Computed values

## cubic Zn2Si (Fm-3m)
HSE12s results
V/N: 17.4 Å3/atom

## K2HfBrI5 (I4mm)
r2SCAN+SOC results
V/N: 41.8 Å3/atom

## MgZrF6 (C2/m)
WC results
V/N: 15.8 Å3/atom

## tetragonal Cs2ZnGeTe4 (I-42m)
vdW-DF-C09 results
V/N: 35.5 Å3/atom

## orthorhombic AlCrO2Cl2 (Pmm2)
rVV10 results
V/N: 15.6 Å3/atom

## Mo4C3 (I4/mmm)
MACE-MPA-0 (machine-learned potential) results
V/N: 11.3 Å3/atom

## In2Al4N5P (P3m1)
HSE06 results
V/N: 13.4 Å3/atom

## CuAl2-type Ta2Ni, -3% biaxial strain in the (001) plane
BEEF-vdW results
V/N: 15.3 Å3/atom
experimental value: unstrained Ta2Ni (I4/mcm): volume 15.55 Å³/atom (diffraction)

## rhombohedral Sn7S5SeTe (R3m)
PBEsol results
V/N: 25.0 Å3/atom

## pyrargyrite Ag3SbS3
PET-OMAD-S (machine-learned potential) results
V/N: 21.3 Å3/atom
experimental value: volume 21.91 Å³/atom (diffraction)

## La2Sc3P4As (Imm2)
PBEsol results
V/N: 22.0 Å3/atom

## rhombohedral Ba2STe (R3m)
AM05 results
V/N: 37.3 Å3/atom